DFT results

montebrasite (LiAlPO5H) was studied in B3LYP, where its atomic volume equals 9 Å³/atom. In experiments on LiAlPO5H (P-1), the volume is 8.90 Å³/atom (diffraction).

Within r²SCAN+rVV10, triclinic Mo2K2O7 in #2 is found to have an atomic volume of 15 Å³/atom. In experiments on Mo2K2O7 (P-1), the volume is 15.79 Å³/atom (diffraction).

Within r²SCAN, γ-CuI in #216 is found to have an atomic volume of 27 Å³/atom. As measured, CuI (F-43m) has a volume of 29.08 Å³/atom (diffraction).

Within RPBE, L21 SnCuRh2 is found to have an atomic volume of 15 Å³/atom. Experimentally, it has a volume of 14.51 Å³/atom (diffraction).

Within r²SCAN, SrC2-I is found to have an atomic volume of 19 Å³/atom. When SrC2 (I4/mmm) is measured, the volume is 19.09 Å³/atom (diffraction).

vuorelainenite (V2MnO4) was studied in revPBE, where its atomic volume equals 11 Å³/atom. Measurements on V2MnO4 (Fd-3m) find a volume of 11.04 Å³/atom (diffraction).

SbO2 in Pna21 was studied in optB88-vdW, where its atomic volume equals 13 Å³/atom. Experiment gives it a volume of 12.90 Å³/atom (diffraction).

Within RPBE, hexagonal AgGdGe in #189 is found to have an atomic volume of 22 Å³/atom. As measured, AgGdGe (P-62m) has a volume of 20.92 Å³/atom (diffraction).